Simulation summary

According to DFT-r2SCAN, La2MoO6 (C2/c) has an electron effective mass of 8.80 electron masses. According to r2SCAN+rVV10, Cs2NpSe2Br2 (I4/mmm) has an electron effective mass of 9.60 electron masses. At the DFT-r2SCAN level, SrBi2ZrO6 (R3) shows an electron effective mass of 1.00 electron masses. According to r2SCAN+U, Ba3Fe2ZrO8 (P-3m1) has an electron effective mass of 5.80 electron masses. At the r2SCAN+rVV10 level, C11H13ClN2O2 (P21) shows an electron effective mass of 1.90 electron masses. At the r2SCAN+rVV10 level, Sb2OSe2 (C2/m) shows an electron effective mass of 0.40 electron masses. At the DFT-r2SCAN level, orthorhombic ruthenium sesquisilicide shows an electron effective mass of 1.10 electron masses. When it is measured, the electron mass is 3.9 m_e (orthorhombic, derived from temperature dependence of transport, Hall mobility and Seebeck). According to r2SCAN+rVV10, C18H12N6NiS4 (P-1) has an electron effective mass of 8.90 electron masses. According to r2SCAN+rVV10, C15H11Br2CuN2O (P-1) has an electron effective mass of 3.80 electron masses. According to DFT-r2SCAN, Sr2ZnRhO6 (R-3) has an electron effective mass of 1.80 electron masses. At the r2SCAN+rVV10 level, C16H16N4O6S2 (P-1) shows an electron effective mass of 5.30 electron masses. According to DFT-HSE06, SrIr2O6 (P-31m) has an electron effective mass of 5.40 electron masses. According to DFT-r2SCAN, ZnO (Pnma) has an electron effective mass of 0.22 electron masses. Measurements on ZnO (P63mc) find an electron mass of 0.3 m_e. According to DFT-r2SCAN, Tl2ErF5 (Immm) has an electron effective mass of 0.64 electron masses. According to r2SCAN+rVV10, C4H12I5N (C2/c) has an electron effective mass of 0.36 electron masses. At the r2SCAN+rVV10 level, Cs3H2Br (P-3m1) shows an electron effective mass of 0.53 electron masses. At the r2SCAN+rVV10 level, GaNb4Te6Se2 (Imm2) shows an electron effective mass of 0.91 electron masses. At the r2SCAN+rVV10 level, LiNpI6 (P-31m) shows an electron effective mass of 1.90 electron masses. According to r2SCAN+rVV10, Rb3KNa2Bi2 (P3m1) has an electron effective mass of 0.11 electron masses. At the DFT-r2SCAN level, PrY3V4O16 (C222) shows an electron effective mass of 1.20 electron masses. At the r2SCAN+rVV10 level, AcHBrCl (R3m) shows an electron effective mass of 0.82 electron masses. According to r2SCAN+U, La3CuCo2O9 (P-3c1) has an electron effective mass of 2.10 electron masses. At the r2SCAN+rVV10 level, Ba3Th2ZrAs6 (C2/m) shows an electron effective mass of 0.24 electron masses. According to DFT-r2SCAN, GeO2 (germania) (C2) has an electron effective mass of 0.49 electron masses. At the r2SCAN+rVV10 level, C18H32CdN6O8 (C2) shows an electron effective mass of 7.70 electron masses. According to r2SCAN+rVV10, RbMgInCl6 (P312) has an electron effective mass of 0.88 electron masses. According to r2SCAN+rVV10, C15H26Br2N2Zn (P1) has an electron effective mass of 1.40 electron masses. According to DFT-r2SCAN, BaHI3O9 (P21/c) has an electron effective mass of 1.90 electron masses. According to DFT-r2SCAN, Ge2SiS6 (Ibam) has an electron effective mass of 0.77 electron masses. At the DFT-r2SCAN level, Ba2SiS8O28 (P21/c) shows an electron effective mass of 0.81 electron masses. According to DFT-r2SCAN, Nd6WO12 (R-3) has an electron effective mass of 9.70 electron masses. According to r2SCAN+rVV10, Tl3AgTe2 (P21/c) has an electron effective mass of 0.20 electron masses.